Lu₂BiSbO₆ (R3); DFT (PBEsol) (remark: without LO-TO splitting); top optical phonon 642 cm-1
MnCuZn₆ (P4/mmm); DFT (PBEsol) (remark: doubtful: it relaxed to a cell whose proportions differ from the given one's by over 8%; without LO-TO splitting); top optical phonon 230 cm-1
YGa (Cmcm), cell parameters taken from YSi; r2SCAN meta-GGA (remark: without LO-TO splitting); top optical phonon 234 cm-1
Rb2HfF4Cl2 (C2/m); DFT (PBEsol) (remark: without LO-TO splitting); top optical phonon 563 cm-1
MoFe₃Si₂ (P4/mmm), -0.8% uniaxial strain parallel to [001]; HSE06 hybrid DFT (remark: without LO-TO splitting); top optical phonon 490 cm-1
BiSbGeO₅ (Cm); DFT (PBEsol) (remark: without LO-TO splitting); top optical phonon 839 cm-1
LaAu₃Cu₂ (P6/mmm); MACE-MPA-0 (machine-learned potential) (remark: without LO-TO splitting); top optical phonon 200 cm-1
Cs₃KAg₄O₄ (P1); r2SCAN meta-GGA (remark: without LO-TO splitting); top optical phonon 516 cm-1
In2PbBr6 (R3); PET-MAD-S 1.6 (machine-learned potential) (remark: without LO-TO splitting); top optical phonon 178 cm-1
In₃AlP₃Sb (Pmm2), biaxially strained by +1% in the (100) plane; DFT (PBEsol) (remark: without LO-TO splitting); top optical phonon 378 cm-1
HfV₂S₂Se₄ (P3m1); r²SCAN+rVV10 (remark: without LO-TO splitting); top optical phonon 343 cm-1
Mg2La2Pd (I4/mmm); HSE06 hybrid DFT (remark: without LO-TO splitting); top optical phonon 211 cm-1
HfZrMoIr (F4̄3m); BEEF-vdW (remark: without LO-TO splitting); top optical phonon 194 cm-1
ferroelectric LN (R3c), shear strain of +3.6% between the [0001] and [11̄00] directions; r2SCAN meta-GGA (remark: without LO-TO splitting); top optical phonon 890 cm-1; vs experiment: unstrained LiNbO3 (R-3): highest zone-centre phonon 738 cm⁻¹ (powder, Raman scattering)
Fe₃PbSi₂ (P6̄m2); MACE-MPA-0 (machine-learned potential) (remark: without LO-TO splitting); top optical phonon 278 cm-1
KRb₃Cl₄F₄ (Amm2), shear strain of +5.4% between the [001] and [100] directions; DFT (PBEsol) (remark: without LO-TO splitting); top optical phonon 427 cm-1